First-principles data

- orthorhombic LaTh<sub>3</sub>Zn<sub>2</sub> (110) surface in Fmm2, d<sub>slab</sub> = 4.8 Å: PBEsol (remark: doubtful) density of states within about 0.2 eV of the Fermi level 1.375 states/eV per atom
- monoclinic ordered Sb<sub>2</sub>Se<sub>0.5</sub>S<sub>2.5</sub> in P2<sub>1</sub>/m: PBEsol calculated widest gap near the Fermi level 0.991 eV, calculated gap between filled and empty levels 0.991 eV
- monoclinic GeSSe in Pc: LDA energy of formation -0.30 eV/atom
- Ge4Si in R-3m, Al substituting for Si, 1 in 14: PET-OMAD-S (machine-learned potential) substitution energy 0.06 eV
- SnGeSb2Te5 in Cm, (010) surface, 9.3 Å film: r2SCAN (remark: doubtful: it includes the strain energy of another functional's geometry) surface energy 0.22 J/m2
- orthorhombic LaGaO<sub>3</sub> in Imma: PBE energy of formation -2.68 eV/atom
- tetragonal Pd<sub>4</sub>S in P-42<sub>1</sub>c, S-site O (O<sub>S</sub>), 1 of 8 replaced: r2SCAN density of states within about 0.4 eV of the Fermi level 0.590 states/eV per atom
- rhombohedral Hf<sub>2</sub>Zr<sub>2</sub>N<sub>3</sub> in R3m, -0.8% biaxial strain in the (0001) plane, indexed on the ordered cell: r2SCAN (remark: doubtful: the average over energy may be far from the value at the Fermi level itself, and can even change the other way) density of states within about 0.4 eV of the Fermi level 0.419 states/eV per atom
- rhombohedral AgCu<sub>3</sub>O<sub>2</sub> in R-3m: PBE+U hole mass (harmonic mean over directions) 0.643 m_e
- rhombohedral PbBrI in R3m, sheet, number of layers: 3: PBE (remark: doubtful) ionization energy 6.18 eV
- monoclinic CoGe (100) surface, d<sub>slab</sub> = 5.7 Å: PBEsol work function 4.53 eV
- rhombohedral YInO<sub>3</sub> in R32: r2SCAN calculated widest gap near the Fermi level 3.240 eV, calculated gap between filled and empty levels 3.240 eV; vs measured: YInO3 (P63cm): band gap 3.8 eV (powder, diffuse reflectance edge)
- NbW2C2N in P3m1, S substituting for N, 1 in 4: LDA lattice constant a 2.934 Å, lattice constant c 8.603 Å, mean distance from the doped site to its 6 nearest neighbours 2.314 Å, change in volume per atom 3.449 %
- trigonal ordered Sn<sub>0.25</sub>Si<sub>0.25</sub>Ge<sub>0.5</sub> in P3m1, Sn-site In (In<sub>Sn</sub>), doped with 11.1% indium: PBEsol lattice constant a 4.087 Å, lattice constant c 6.843 Å, mean distance from the doped site to its 4 nearest neighbours 2.560 Å, change in volume per atom -0.284 %
- rhombohedral CuNbO<sub>3</sub> in R-3c: PW91 (remark: doubtful: it includes the strain energy of another functional's geometry) energy of formation -1.95 eV/atom
- orthorhombic ordered W<sub>0.5</sub>Mo<sub>0.5</sub>Se<sub>2</sub> in Pmma, sheet, number of layers: 2: r2SCAN+rVV10 hole mass (harmonic mean over directions) 1.345 m_e
- ZrNi2 in Fd-3m: PBEsol density of states within about 0.4 eV of the Fermi level 1.020 states/eV per atom
- cubic Ag<sub>3</sub>AsS<sub>4</sub> in P-43m: LDA (remark: doubtful) density of states within about 0.4 eV of the Fermi level 0.161 states/eV per atom
- tetragonal Pt<sub>5</sub>InAs in P4/mmm, neutral Pt-on-As antisite defect (Pt<sub>As</sub>), 28-atom supercell, referenced to the pure elements: vdW-DF-cx (remark: doubtful: it includes the strain energy of another functional's geometry) defect formation energy 1.93 eV
- orthorhombic ordered Sn<sub>0.5</sub>Si<sub>0.5</sub>O<sub>2</sub> in C222<sub>1</sub>: r2SCAN (remark: doubtful: it includes the strain energy of another functional's geometry) energy of formation -2.24 eV/atom
- trigonal SnSi<sub>5</sub>C<sub>6</sub> in P3m1, neutral Sn-on-Si antisite defect (Sn<sub>Si</sub>) (site 4 of 5), 48-atom supercell, referenced to the pure elements: MACE-MPA-0+D3(BJ) (machine-learned potential) defect formation energy 2.64 eV
- SeS2 in C2: revPBE+D3(BJ) (remark: doubtful) mean electron mass 0.29 m_e
- PdNi3, (110) film, about 8 Å thick ({111} on the underlying cubic axes), with In for the outermost Pd: r2SCAN net moment 0.51 μB/atom
- rhombohedral Ti<sub>2</sub>CN (11-20) surface in R-3m, d<sub>slab</sub> = 7.5 Å: WC (remark: doubtful: it includes the strain energy of another functional's geometry) surface energy 3.57 J/m2
- monoclinic ZrSiGeO<sub>6</sub> in P2: rigid-ion Morse (force field) (remark: doubtful: the cell and its end members may not have kept one structure) energy of mixing from ZrSi2O6 and ZrGe2O6 in the C222 structure 3.11 meV/atom
- WMo2AlN4 in Cm, (010) surface, 6.2 Å film: PBE ionization energy 4.01 eV
- tetragonal NiFe in P4/mmm: SevenNet-l3i5 (machine-learned potential) volume 10.2 Å³/atom
- orthorhombic MgW in Cmmm, Mg-site Cd (Cd<sub>Mg</sub>), -1% biaxial strain in the (010) plane, 1/18 doping: PET-OMat-S (machine-learned potential) substitution energy 0.21 eV
- tetragonal BN in I-4m2, neutral B vacancy (V<sub>B</sub>), 32-atom supercell at -2% equibiaxial strain parallel to (001), N-rich growth conditions: PET-OMat-S (machine-learned potential) defect formation energy 5.78 eV
- orthorhombic MgSnCdZnO<sub>4</sub> in Pmmm: PBEsol bulk modulus 141 GPa
- rhombohedral ordered Ga<sub>0.2</sub>Al<sub>0.8</sub>As in R3m: MACE-MPA-0 (machine-learned potential) energy of formation -0.46 eV/atom
- hexagonal Sb<sub>2</sub>Ge<sub>3</sub>O<sub>9</sub> in P6<sub>3</sub>/m, sheet, number of layers: 2: r2SCAN+rVV10 hole mass (harmonic mean over directions) 1.959 m_e